crystal & symmetry & system & experiment & method & result \\
\hline
2H-molybdenum ditelluride & - & - & - & perturbation theory (r²SCAN) & high-frequency dielectric constant used as input to AMSET 15.4 \\
LiInSn2 & P4/mmm & (112) surface & - & r²SCAN & specific surface energy 0.41 J m⁻² \\
Cs$_{3}$Hf$_{3}$Ge$_{3}$SbO$_{16}$ & R3m & - & - & r²SCANh, of the electrons alone, at long wavelengths & birefringence δ 0.009; n 1.585 \\
HfWRe$_{2}$N$_{6}$ & C222$_{1}$ & - & - & r²SCAN & energy above the lowest-energy combination of other phases -118 meV atom⁻¹ \\
BaSrGe & Pnma & temperature: 300 & - & r²SCAN & κ$_{L}$,c(300 K) from DFT (r2SCAN) + phonon BTE 1.03 W/mK \\
BaAgSb & P6$_{3}$/mmc & - & volume = 30.99 Å³/atom (diffraction) & r²SCAN & volume per atom 31.8 Å³ per atom \\
Cu$_{2}$Re$_{3}$O$_{9}$ & P6/mmm & - & - & r²SCAN, from the optical spectrum & Drude plasma energy ħω_p 3.13 eV \\
Hg$_{3}$FeO$_{6}$ & P-1 & - & - & HSE & theoretical direct gap E$_{g}$^dir 2.17 eV; theoretical band-gap energy (incl. SOC) 2.10 eV \\
Fe5Co4Al & Amm2 & - & - & r²SCAN & density ρ 7.90 g cm⁻³; energy above the lowest-energy combination of other phases 16 meV atom⁻¹; cohesive energy 4.81 eV per atom \\
Na$_{3}$Ag$_{2}$AuS$_{3}$ & Pnma & - & - & r²SCANh & net magnetization 0.00 μ_B/atom \\
Sm$_{3}$Bi$_{7}$ & Immm & (0 1 3) surface plane & - & r²SCAN+rVV10 & workfunction 4.07 eV \\
ScSe & P63/mmc & - & - & r²SCAN & E$_{form}$ -1.83 eV per atom \\
MgHgAuAlO4 & P2/m & - & - & r²SCAN with independent particles and HSE06's gap, at long wavelengths & long-wavelength birefringence in the independent-particle approximation 0.172; independent-particle refractive index in the long-wavelength limit 2.55 \\
BaCa$_{2}$O$_{3}$ & P-3m1 & - & - & r²SCAN & density ρ 4.58 g cm⁻³; energy above the lowest-energy combination of other phases 88 meV atom⁻¹; cohesive energy 5.43 eV per atom \\
GaGe$_{2}$ & Pmma & - & - & r²SCAN & density ρ 5.54 g cm⁻³; cohesive energy 3.41 eV per atom; DOS at E$_{F}$ 0.243 per eV per atom \\
ZnGa$_{2}$SnP$_{4}$ & I-42m & - & - & HSE & theoretical direct gap E$_{g}$^dir 2.13 eV; theoretical band-gap energy (incl. SOC) 2.01 eV \\
MnCu$_{3}$ & Pm-3m & - & - & r²SCAN & modulus of rigidity 54 GPa; Young modulus 142 GPa \\
Li$_{3}$SrN$_{3}$ & P1 & - & - & r²SCAN & theoretical E$_{g}$ 1.11 eV \\
half-Heusler ThNiSn & - & - & - & r²SCAN & E$_{form}$ -0.73 eV per atom \\
Nb$_{2}$O$_{3}$F$_{3}$ & C2/c & - & - & r²SCAN & modulus of rigidity 65 GPa; Young modulus 169 GPa \\
Mg$_{5}$HgSi & P4/mmm & (1 1 3) surface plane & - & r²SCAN & workfunction 3.72 eV \\
calcium metavanadate (CaV$_{2}$O$_{6}$) & I4/mmm & - & - & G0W0@r²SCAN, with spin-orbit coupling where it matters, averaged at 300 K, over all directions & mean G₀W₀ electron effective mass 0.78 m₀ \\
rubidium lead fluoride (RbPbF$_{3}$) & R3c & - & - & r²SCAN & net magnetization 0.00 μ_B/atom \\
WAlSi & P3112 & - & - & r²SCAN & density ρ 9.33 g cm⁻³; energy above the lowest-energy combination of other phases -1 meV atom⁻¹; DOS at E$_{F}$ 0.49 per eV per atom \\
MgBe$_{25}$Te$_{26}$ & P3 & - & - & r²SCAN & net magnetization 0.00 μ_B/atom \\
Ca$_{2}$RuC$_{18}$H$_{18}$Br$_{6}$ & P-3 & - & - & r²SCAN+rVV10 & E$_{form}$ -0.39 eV per atom \\
YbTa$_{2}$O$_{6}$ & Pnma & - & - & r²SCAN & volume per atom 12.3 Å³ per atom \\
ludwigite-type Cu$_{2}$FeO$_{2}$(BO$_{3}$) & - & - & - & r²SCAN+U & density ρ 5.13 g cm⁻³; energy above the lowest-energy combination of other phases 35 meV atom⁻¹ \\
TaW$_{2}$Si$_{4}$N$_{9}$ & P3m1 & - & - & r²SCAN & density ρ 7.78 g cm⁻³; energy above the lowest-energy combination of other phases 35 meV atom⁻¹; cohesive energy 6.46 eV per atom; DOS at E$_{F}$ 0.01 per eV per atom \\
Mg$_{8}$Ti$_{3}$TaCO$_{7}$N$_{4}$ & P6$_{3}$mc & - & - & r²SCAN & width of the photon-energy interval showing hyperbolic behaviour 0.11 eV; C* (CIE L*C*h) 15; CIELAB L* 45; a* (redness/greenness) 11; CIE 1976 colour parameter b* -10; minimum plasma frequency over polarization directions 0.00 eV \\
NaMg$_{3}$NbAs$_{4}$ & P-43m & temperature: 600, bands: hse06, carriers: holes, doping: 19 & - & r²SCAN's bands fitted to HSE06's (with spin-orbit coupling) & E$_{g}$ of the adopted band structure in HSE06 with spin-orbit interaction 1.88 eV \\
Si2BP & I-42d & - & - & r²SCAN & modulus of rigidity 106 GPa; Young modulus 247 GPa \\